DFT results

With DFT-r2SCAN, we obtain for orthorhombic Ba4CoFeN4 [Pnma] a net moment of 0.0 μB per atom.
Calculations on orthorhombic Ga2SeO5 [Immm] with r2SCAN+rVV10 yield a volume of 11 Å³ per atom.
Calculations on Zn3Sb2As4 [I4122] with r2SCAN+rVV10 yield an energy of formation of -0.1 eV per atom.
With DFT-r2SCAN, we obtain for triclinic Y2Zr2O7 [P-1] an energy of formation of -3.8 eV per atom. Experimentally, Y2Zr2O7 (Fm-3m) has a formation enthalpy of -985.18 kcal/mol (298 K).
With DFT-r2SCAN, we obtain for Be6SiC4 [R3m] a density of 2.59 g/cm³, an energy above competing phases of 119 meV/atom and a cohesive energy of 5.44 eV/atom.
Calculations on hexagonal WSiB [P6_3mc] with DFT-r2SCAN yield an energy of formation of -0.1 eV per atom.
With r2SCAN+rVV10, we obtain for AuSbTe3 [P-3m1] a net moment of 0.0 μB per atom.
With r2SCAN+U, we obtain for tetragonal Cu5MgO8 [I-4m2] a shear modulus of 65 GPa and a Young's modulus of 174 GPa.
With r2SCAN+U, we obtain for CaFe2O4-type LiMn2O4 a density of 4.49 g/cm³ and an energy above competing phases of 52 meV/atom. When LiMn2O4 (spinel, Fd-3m) is measured, the density is 4.28 g/cm³ (theoretical (fully dense) value).
Calculations on rhombohedral Al4Si4C7 [R-3m] with diffusion Monte Carlo on cohesion (with LDA's fixed nodes) yield a cohesive energy by diffusion Monte Carlo of 5.96 eV per atom.
With r2SCAN+rVV10, we obtain for the (0001) facet of rhombohedral Cs2SrCdI6 [R3] a surface energy of 0.1 J/m².
With r2SCAN+U+rVV10, we obtain for epsilon-Fe2O3 a density of 5.01 g/cm³ and an energy above competing phases of 41 meV/atom. In experiments on Fe2O3 (haematite, R-3c), the density is 5.3 g/cm³ (specific gravity).
Calculations on cubic WN2 [Pn-3m] with DFT-r2SCAN yield a volume of 13 Å³ per atom. Experimentally, WN2 (R-3m) has a volume of 13.18 Å³/atom (diffraction).
With DFT-r2SCAN, we obtain for trigonal Cu2ZnGe2 [P-3m1] an energy of formation of 0.0 eV per atom.
Calculations on triclinic Au3IrOF4 [P1] with DFT-r2SCAN yield a volume of 15 Å³ per atom.
With DFT-r2SCAN, we obtain for orthorhombic LaPtNbO6 [Pna2_1] a density of 7.47 g/cm³, an energy above competing phases of 48 meV/atom and a cohesive energy of 6.12 eV/atom.
With DFT-r2SCAN, we obtain for orthorhombic VTlH [Pmm2] a density of 9.25 g/cm³, an energy above competing phases of 40 meV/atom, a cohesive energy of 3.18 eV/atom and a states at Fermi level of 0.27 per eV per atom.
Calculations on monoclinic K2Mn7Fe4O20(OH)2 [Cm] with r2SCAN+U yield a bulk modulus of 150 GPa.
Calculations on rhombohedral SrGe2As2 [R-3m] with a learned potential, on a structure that the potential relaxed and DFT didn't yield a volume by a learned potential, on a structure that it relaxed and DFT didn't of 23.50 Å³ per atom, a formation energy by a learned potential, on a structure that it relaxed and DFT didn't of -0.459 eV per atom and an energy above rivals by a learned potential, on a structure that it relaxed and DFT didn't of 110 meV per atom.
With DFT-r2SCAN, we obtain for orthorhombic Ba2C3 [Cmce] a density of 4.45 g/cm³ and a cohesive energy of 5.52 eV/atom.
Calculations on beta-Ca3N2 with DFT-r2SCAN yield a shear modulus of 41 GPa and a Young's modulus of 105 GPa.
Calculations on rhombohedral Cs12BaI14 [R-3] with DFT-r2SCAN yield a bulk modulus of 11 GPa.
With DFT-r2SCAN, we obtain for trigonal BaNi9 [P-3] a bulk modulus of 62 GPa.
With r2SCAN+rVV10, we obtain for triclinic Ag4PtSe3 [P-1] a volume of 20 Å³ per atom.